First-principles data

Task: estimate the GGA-PBEsol result for cubic TiCoBi [F-43m].
Answer: single-crystal elastic constant C44 50.62 GPa, Poisson's ratio (Voigt–Reuss–Hill average) 0.307, longitudinal sound velocity vl (polycrystalline) 4.727 km s⁻¹, transverse sound velocity vt of the polycrystalline aggregate 2.494 km s⁻¹ and Debye temperature ΘD from the average sound velocity 319.5 K

Q: What does MACE-MPA-0 (machine-learned potential) give for SrSi2 [P-3m1]?
A: The single-crystal elastic constant C44 is 48.39 GPa, the Poisson's ratio (Voigt–Reuss–Hill average) is 0.268, the longitudinal sound velocity vl (polycrystalline) is 5.759 km s⁻¹, the transverse sound velocity vt of the polycrystalline aggregate is 3.243 km s⁻¹ and the Debye temperature ΘD from the average sound velocity is 376.0 K.
Experimentally, SrSi2 (P4332) has a Debye temperature of 380 K (polycrystal, from elastic constants, quoted from Hashimoto et al.).

Task: estimate the PET-OMat-S (machine-learned potential) result for tetragonal Ti2AgIn [P4mm] (remark: doubtful: the cell is unstable against strain in DFT).
Answer: single-crystal elastic constant C44 60.70 GPa and Poisson's ratio (Voigt–Reuss–Hill average) 0.356

Q: What does GGA-PBE give for hexagonal CaAuAs [P63/mmc]?
A: The single-crystal elastic constant C44 is 23.16 GPa.

Task: estimate the MACE-MPA-0 (machine-learned potential) result for L10 AuCu.
Answer: single-crystal elastic constant C44 65.02 GPa, Poisson's ratio (Voigt–Reuss–Hill average) 0.383, longitudinal sound velocity vl (polycrystalline) 3.507 km s⁻¹, transverse sound velocity vt of the polycrystalline aggregate 1.528 km s⁻¹ and Debye temperature ΘD from the average sound velocity 207.8 K

Q: What does MACE-MPA-0 (machine-learned potential) give for tetragonal TaCuAl2 [I-4m2]?
A: The single-crystal elastic constant C44 is 71.21 GPa and the Poisson's ratio (Voigt–Reuss–Hill average) is 0.363.

Q: What does GGA-PBEsol give for trigonal In2GaAs3 [P3m1]?
A: The single-crystal elastic constant C44 is 26.50 GPa, the Poisson's ratio (Voigt–Reuss–Hill average) is 0.283, the empirically predicted hardness HV is 4.498 GPa, the longitudinal sound velocity vl (polycrystalline) is 4.227 km s⁻¹, the transverse sound velocity vt of the polycrystalline aggregate is 2.326 km s⁻¹ and the Debye temperature ΘD from the average sound velocity is 259.4 K.

Q: What does PET-OMAD-S (machine-learned potential) give for In2Al5P7 [R3m]?
A: The single-crystal elastic constant C44 is 31.81 GPa, the Poisson's ratio (Voigt–Reuss–Hill average) is 0.293, the empirically predicted hardness HV is 5.567 GPa, the longitudinal sound velocity vl (polycrystalline) is 6.311 km s⁻¹, the transverse sound velocity vt of the polycrystalline aggregate is 3.413 km s⁻¹ and the Debye temperature ΘD from the average sound velocity is 406.0 K.

Q: What does PET-MAD-S 1.6 (machine-learned potential) give for rhombohedral Pt4Pb7Sb [R3]?
A: The single-crystal elastic constant C44 is 12.63 GPa.

Task: estimate the Stillinger-Weber (force field) result for rhombohedral Cd6HgTe7 [R3m].
Answer: single-crystal elastic constant C44 17.32 GPa, Poisson's ratio (Voigt–Reuss–Hill average) 0.305, longitudinal sound velocity vl (polycrystalline) 3.317 km s⁻¹, transverse sound velocity vt of the polycrystalline aggregate 1.756 km s⁻¹ and Debye temperature ΘD from the average sound velocity 180.5 K

Task: estimate the EAM (force field) result for tetragonal Fe6CoPt [P4/mmm].
Answer: single-crystal elastic constant C44 129.7 GPa

Q: What does MACE-MPA-0 (machine-learned potential) give for rhombohedral Cd2Cu3S3Se2 [R3m]?
A: The single-crystal elastic constant C44 is 13.17 GPa.